Calculated properties

We ran SevenNet-0+D3(BJ) (machine-learned potential) on alpha-nitrogen (Pa3̄) (external pressure of 4.5 GPa) (remark: without LO-TO splitting) and found that its highest zone-center phonon is 2482 cm-1. Experiment gives N2 (Pa-3) at ambient pressure a highest zone-centre phonon of 2328 cm⁻¹ (Raman). When Zr₂TiSi₆ (zirconium titanium silicide) (C222) is calculated with DFT-PBEsol (remark: without LO-TO splitting), the highest zone-center phonon is 372 cm-1. We ran DFT-r2SCAN on Al2S3 (R-3) (remark: without LO-TO splitting) and found that its highest zone-center phonon is 457 cm-1. We ran DFT-r2SCAN on ZnTa₂O₆ (zinc tantalate) (Imm2) (remark: without LO-TO splitting) and found that its highest zone-center phonon is 936 cm-1. We ran PET-OMAD-S (machine-learned potential) on MgHg₄SeTe₄ (Imm2) (external pressure of 2 GPa) (remark: without LO-TO splitting) and found that its highest zone-center phonon is 291 cm-1. When Ba5In (P4/mmm) is calculated with DFT-HSE06 (remark: without LO-TO splitting), the highest zone-center phonon is 80 cm-1. When MgCaSe2 (R3m) is calculated with PET-OMat-S (machine-learned potential) (remark: without LO-TO splitting), the highest zone-center phonon is 279 cm-1. We ran MACE-MPA-0 (machine-learned potential) on Cd4Hg2S4TeSe (P1) (+1.5% biaxial strain in the (001) plane) (remark: without LO-TO splitting) and found that its highest zone-center phonon is 247 cm-1. We ran DFT-PBEsol on Ba₂HgGe (barium mercury germanide) (Fm3̄m) (constrained to the Sr₂HgGe lattice) (remark: without LO-TO splitting) and found that its highest zone-center phonon is 130 cm-1. When AgInP2Se5S (P1) is calculated with HSE06+D3 (remark: without LO-TO splitting), the highest zone-center phonon is 555 cm-1. We ran DFT-r2SCAN on MgScGe₂ (magnesium scandium germanide) (P4/mmm) (remark: without LO-TO splitting) and found that its highest zone-center phonon is 275 cm-1. When chalcopyrite silver indium telluride (external pressure of 1.5 GPa) is calculated with PET-MAD-S 1.6 (machine-learned potential) (remark: without LO-TO splitting), the highest zone-center phonon is 169 cm-1. Experiment gives AgInTe2 (I-42d) at ambient pressure a highest zone-centre phonon of 168 cm⁻¹ (far-infrared reflectivity).